Computed values

When a slab cut parallel to the (100) plane of InSb (≈8 Å thick, Sb → As substitution at the outermost Sb sites) is calculated with GGA-PBE, the vacuum work function is 4.23 eV.
When Ti2ZrN3(010) [Immm] (4.4 Å slab) is calculated with GGA-PBEsol, the mean nearest-neighbor separation is 2.090 Å, the geometric slab thickness excluding atomic radii is 2.287 Å and the minimum atomic pair distance r_min is 2.060 Å.
When Cd2BeTe3 [Imm2] is calculated with r²SCAN, the ε∞ (isotropic average) is 7.406 and the long-wavelength index of refraction (isotropic average) is 2.721.
Experimentally, undoped Si3N4 (P31c) has an optical gap of 5.6 eV (powder, diffuse reflectance edge). We ran WC on a neutral native N interstitial in α-Si3N4 [P31c] (28-atom supercell) and found that its computed maximum gap around the Fermi energy is 2.445 eV and its computed energy gap between occupied and unoccupied states is 0.605 eV.
As measured, InTlS2 (P63/mmc) has a volume of 23.63 Å³/atom (diffraction). When TlSe-type InTlS2 is calculated with PET-OMAD-S (machine-learned potential), the volume per atom is 24.8 Å^3/atom.
We ran GGA-PBEsol on a neutral Se vacancy in ordered GeS0.5Se0.25Te0.25 [Pm] (pure-element reservoirs, 32-atom supercell) (remark: doubtful: it includes the strain energy of another functional's geometry) and found that its E_f is 2.20 eV.
When a neutral Mg-on-Si antisite defect in ordered MgSn0.5Si0.5N2 [I-4] (32-atom supercell) is calculated with DFT-LDA, the total magnetic moment per cell is 2 μ_B and the largest local spin magnetic moment μ_spin is 0.227 μ_B.
When ordered Mg0.5Hg0.5Te [R3m] is calculated with r²SCAN (remark: doubtful), the computed bandgap energy is 0.60 eV.
We ran PET-OMAD-S (machine-learned potential) on Ta3Hf2(100) [C2/m] (13.8 Å slab) and found that its E_surf is 1.88 J/m2.
When a neutral As-on-Zn antisite defect in ZnNaAs [P4/nmm] (24-atom supercell at +2.25% (001) epitaxial strain) is calculated with GGA-PBEsol (remark: doubtful: the moment doesn't fit the electron count, so bands are partly filled on this k-mesh), the total magnetic moment per cell is 0.629 μ_B and the largest local spin magnetic moment μ_spin is 0.125 μ_B.
We ran GGA-PBEsol on ordered In0.5Ga0.5As0.5Sb0.5(11-20) [R3m] (8.6 Å slab) and found that its E_surf is 0.38 J/m2.
When ScLi3 [Immm] is calculated with GGA-PBEsol, the volume per atom is 20.2 Å^3/atom.
When Pt2Mo-type Ni2V(001) (3.8 Å slab) is calculated with WC, the density of states within about 0.2 eV of the Fermi energy is 1.952 states/eV per atom.
When NiCoIrSi6 [P3m1] is calculated with GGA-PBEsol, the formation enthalpy is -0.52 eV atom⁻¹.
We ran WC on TiSnSi2O8 [P3m1] and found that its hole effective mass mh* harmonically averaged over directions is 1.684 m_0.
When a Br atom occupying an I lattice site in ordered K0.5Na0.5I [R-3m] (substitution level 1/14) is calculated with HSE06@PBE, the computed maximum gap around the Fermi energy is 4.743 eV and the computed energy gap between occupied and unoccupied states is 4.743 eV.